DFT results

Q: What does r2SCAN give for Hf4NbN5 (I4/m)?
A: The G is 161 GPa and the Young modulus is 406 GPa.

Task: estimate the r2SCAN result for hexagonal Ni9In6Ga2Sn (P6/mmm, hexagonal).
Answer: ρ(300 K) 8.1 uOhm cm

Task: estimate the r2SCAN result for hexagonal YTa3O6 (P6322, hexagonal).
Answer: bulk elastic modulus 179 GPa

Q: What does r2SCAN give for orthorhombic Ag2CuPSe4 (Pmn21, orthorhombic)?
A: The theoretical Eg (direct) is 0.75 eV.

Task: estimate the r2SCAN result for triclinic Li2Cd3SiTe6 (P1, triclinic).
Answer: theoretical Eg (direct) 1.01 eV

Q: What does r2SCAN, with a core hole give for delafossite CuScO2 (R-3m, rhombohedral)?
A: The average O 1s core-electron binding energy (CEBE) in the core-hole approach is 529.66 eV and the site-to-site spread in O 1s binding energy (max − min) is 0.00 eV.

Task: estimate the r2SCAN+rVV10 result for rhombohedral BiAsTe3 (R3m, rhombohedral).
Answer: ρ_calc 7.02 g cm⁻³, ΔE vs. competing phases 32 meV atom⁻¹ and cohesive energy Ec 2.73 eV per atom

Q: What does HSE06 give for cubic Ca6ZrO8 (Fm-3m, cubic)?
A: The theoretical Eg (direct) is 5.76 eV.

Task: estimate the r2SCAN+D4 result for montroydite (HgO).
Answer: net magnetic moment μ 0.00 μ_B/atom

Q: What does Boltzmann equation in r2SCAN+U give for monoclinic Ag3Cu8AuO6 (C2/m, monoclinic)?
A: The wave-like tunneling fraction of the lattice thermal conductivity at 300 K from the Boltzmann transport equation with r2SCAN+U is 27.07 %, the r2SCAN+U Boltzmann-transport phonon thermal conductivity anisotropy factor (highest/lowest direction) at T = 300 K is 1.45, the κ_lat along the lowest-conductivity axis (T = 300 K, BTE, r²SCAN+U) is 0.93 W/(m K), the mean relative phonon linewidth at 300 K (BTE, r2SCAN+U) is 5.60 % and the orientation-averaged phonon thermal conductivity at T = 300 K from r²SCAN+U Boltzmann transport calculations is 1.15 W/(m K).

Task: estimate the r2SCAN result for orthorhombic MgNiSi (Pnma, orthorhombic).
Answer: G 61 GPa and Young modulus 156 GPa

Q: What does r2SCAN+U give for MgNi3O4 (I4/mmm)?
A: The bulk elastic modulus is 201 GPa.

Task: estimate the Boltzmann equation in PET-OMat, on a structure that the potential relaxed and DFT didn't result for cubic NiO (Fm-3m, cubic) (temperature: 300, grain: 20).
Answer: orientationally averaged lattice thermal conductivity κ_lat with grain-boundary scattering (d = 20 nm, T = 300 K, ML potential, BTE) 8.61 W/(m K)

Q: What does HSE06 give for hexagonal TlScS2 (P63/mmc, hexagonal)?
A: The theoretical E_gap is 1.44 eV.
Experiment gives it a band gap of 1.51 eV (optical).

Task: estimate the r2SCAN result for Co7Ni (P-6m2).
Answer: ρ_calc 9.21 g cm⁻³, ΔE vs. competing phases 19 meV atom⁻¹, cohesive energy Ec 4.71 eV per atom and electronic DOS g(EF) 0.74 per eV per atom

Q: What does r2SCAN give for Tm11S14 (Cm)?
A: The ρ_calc is 6.85 g cm⁻³, the ΔE vs. competing phases is 27 meV atom⁻¹ and the electronic DOS g(EF) is 0.26 per eV per atom.

Q: What does r2SCAN+rVV10 give for tetragonal NaInAs2 (P-421m, tetragonal)?
A: The net magnetic moment μ is 0.00 μ_B/atom.

Task: estimate the r2SCAN result for Sc3Zr5N (P3m1).
Answer: volume per atom 21.5 A^3/atom

Q: What does r2SCAN give for PtSi2 (Fm-3m)?
A: The rms Fermi velocity is 7.89 10⁵ m/s, the Drude plasma frequency for E ∥ a is 5.13 eV, the plasma frequency for light polarized along b is 5.13 eV and the intraband plasma frequency for c-axis polarisation is 5.13 eV.

Q: What does HSE06 give for monoclinic LiAsP2O7 (C2, monoclinic)?
A: The theoretical E_gap is 5.38 eV.

Q: What does r2SCAN+rVV10 give for the monoclinic Ca2HfSnN4 (101) surface (C2/m, monoclinic)?
A: The IP is 3.71 eV.

Task: estimate the r2SCAN result for HfZr5Ni3 (Fmmm).
Answer: current spin polarization P (majority minus minority) 0.00 %, ωp,min over all directions 2.28 eV, highest Drude plasma frequency along any direction 2.76 eV, ρλ figure of merit 19.0 10⁻¹⁶ Ω m², best-axis resistivity scaling figure of merit ρ0 × λ 15.7 10⁻¹⁶ Ω m² and resistivity × electron MFP, worst axis 22.1 10⁻¹⁶ Ω m²

Task: estimate the HSE06 result for tetragonal Al5AsP4 (I-4, tetragonal).
Answer: formation energy per atom -0.71 eV per atom

Task: estimate the r2SCAN result for tetragonal Ca6AgIn2 (P42/mnm, tetragonal).
Answer: λ⟨ω²⟩ (r2SCAN, with any SOC correction) 23 meV², logarithmic moment ω_log of the Eliashberg spectral function at the r2SCAN level, after any spin-orbit correction 10.4 meV and thermodynamic critical field Hc at 0 K 0 mT